orthorhombic MgLiVO4 (Cmcm, No. 63) (at 5 GPa) was studied in PET-OMAD-S+D3(BJ) (machine-learned potential), where its mean atomic volume equals 10.0 Å³ per atom. In the lab, MgLiVO4 (Cmcm) at ambient pressure shows a volume of 10.80 Å³/atom (293 K, diffraction).

InGa2N2Sb (Cm) was studied in SG4, where its formation energy per atom equals 0.02 eV per atom.